Simulation summary

1. ordered YIn0.75Ga0.25O3 (P-1): HSE calculated smallest direct gap 4.406 eV
2. Ti2SiGe3 (C2): LAK (remark: doubtful: it includes the strain energy of another functional's geometry) formation energy -0.28 eV per atom
3. CrTi2CN2 (Fmm2): r²SCAN lattice constant a 4.236 Å, lattice constant b 4.237 Å, lattice constant c 12.65 Å, density 5.493 g/cm³, mean distance to the nearest neighbour 2.080 Å, shortest distance from Ti to its first shell of neighbours 2.078 Å
4. gamma AlTi, +1% uniaxial strain along [001]: LDA volume 15.4 Å³ per atom
5. PtRbO6I (P-31c): GGA-PBEsol (remark: doubtful) mean electron effective mass 1.16 electron masses
6. Hg3Mg3Se4Te2 (P3m1), at 3 GPa: r²SCAN (remark: doubtful: the gap is so narrow that the bands may be crossed or inverted) calculated band gap 0.03 eV
7. Mn2UGe2 (I4/mmm): HLE17 (remark: doubtful) density of states within about 0.2 eV of the Fermi level 0.948 states/eV per atom, spin polarisation near the Fermi level -34.70 %, largest spin moment on one atom 3.555 μB
8. C5H13Cl3N2Zn (P21), at 2 GPa: PET-MAD-S 1.6+D3(BJ) (machine-learned potential) volume 9.6 Å³ per atom [measured: C5H13Cl3N2Zn (P21) at ambient pressure: volume = 11.21 Å³/atom (293 K, diffraction)]
9. C18H15ClF3NO (P1): DD-RSH-CAM calculated band gap 6.39 eV
10. BeHg2Te3 (Cmc21): LDA formation energy -0.22 eV per atom
11. ordered Sc0.125Al0.75Ga0.125N (P3m1), +3.6% uniaxial strain along [0001]: MACE-MPA-0+D3(BJ) (machine-learned potential) volume 11.2 Å³ per atom
12. GaAlNBi (Pmn21): r²SCAN reflectance at 589 nm 48.67 %, refractive index at 589 nm 2.086, extinction coefficient at 589 nm 2.595, refractive index at 193 nm 1.305, extinction coefficient at 193 nm 1.861
13. HgN2 (C2/m), at 1 GPa: GGA-PBEsol longest distance from Hg to its first shell of neighbours 3.461 Å, change in volume -18.21 %
14. Al4CoNi2 (P4/mmm): MS1 density of states within about 0.2 eV of the Fermi level 0.295 states/eV per atom, spin polarisation near the Fermi level 14.52 %, largest spin moment on one atom 1.235 μB
15. Hg4CoY5 (P4/mmm): HSE net magnetic moment 0.07 μB per atom
16. Ag4CuIn3 (P3m1), +1.6% biaxial strain in the (11-20) plane: vdW-DF3-opt1 density of states within about 0.2 eV of the Fermi level 0.296 states/eV per atom
17. Sn2Co4Cr3 (P-3m1): PET-OMat-S (machine-learned potential) (remark: not the ground state) volume 13.5 Å³ per atom
18. OsBa3Sb2O6 (P-3m1): SCAN density of states within about 0.4 eV of the Fermi level 0.357 states/eV per atom
19. SnHfS4 (C2/m): r2SCAN+D3(BJ) volume 23.0 Å³ per atom
20. InAu3Mg4 (R-3m): WC density of states within about 0.2 eV of the Fermi level 0.280 states/eV per atom
21. RhInCu2 (Pmm2): PET-OMAD-S (machine-learned potential) volume 14.2 Å³ per atom
22. RhCs2Cl5 (P4/mmm): GGA-PBEsol formation energy -1.39 eV per atom
23. Pt3MnLa2As4 (P-4m2), spins alternating (110) planes: r²SCAN net magnetic moment 0.00 μB per atom
24. NiAg2 (C2/m), at 16 GPa: PBEsol+DMFT calculated band gap 0.00 eV